Calculated properties

Formula & Symmetry & Case & Theory & Remark & V/N [Å³/atom] & measured \\
\hline
Sc4Pt2PdLi & R-3m & - & PET-OMat-S (machine-learned potential) & - & 18.1 & - \\
Ag2HfS2Se & C2/m & -2% uniaxial strain along [010] & PBEsol & - & 21.5 & - \\
Cr$_{2}$VTa$_{5}$ & I4/mmm, #139 & - & HSEsol & - & 15.5 & - \\
Ga$_{4}$CuRu$_{3}$ & R$\bar{3}$m, #166 & P = 12 GPa & MACE-MPA-0 (machine-learned potential) & - & 13.1 & - \\
MgTi$_{6}$S$_{2}$ & P$\bar{6}$2m, #189 & - & r2SCAN & - & 15.6 & - \\
Co2NiIn & P4/mmm & - & PBEsol & - & 12.6 & - \\
TiAl$_{2}$MnO$_{6}$ & R3, #146 & +0.5% equibiaxial strain in (0001) & r2SCAN & not the ground state & 9.5 & - \\
Fe2Ru9Cu & P4/mmm & - & PBEsol & - & 12.7 & - \\
CsCl-type InTe & - & P = 3 GPa & HSE06 & - & 26.5 & InTe (Fm-3m) at ambient pressure: volume = 29.22 Å³/atom (diffraction) \\
Bi$_{2}$CaHg$_{2}$Na$_{2}$ & R$\bar{3}$m, #166 & -2% equibiaxial strain in (0001) & HSE06 & - & 29.7 & - \\
NiCu3Al & I4mm & at 5 GPa & EAM (force field) & doubtful: it relaxed to a cell whose proportions differ from the given one's by over 8% & 12.3 & - \\
ZrTe$_{2}$ & P6$_{3}$mc, #186 & - & HSE06+D3(BJ) & - & 28.5 & - \\
BiCuLi$_{2}$S$_{4}$ & Pc, #7 & - & r2SCAN & - & 21.8 & - \\
Al$_{5}$InSbAs$_{5}$ & P3m1, #156 & P = 4 GPa & PBEsol & - & 23.4 & - \\
inverse Heusler Fe2CoSi & F-43m & - & PBEsol & - & 10.6 & - \\
Hg$_{4}$CdSe$_{3}$STe & C222$_{1}$, #20 & -1% equibiaxial strain in (010) & r2SCAN & - & 29.6 & - \\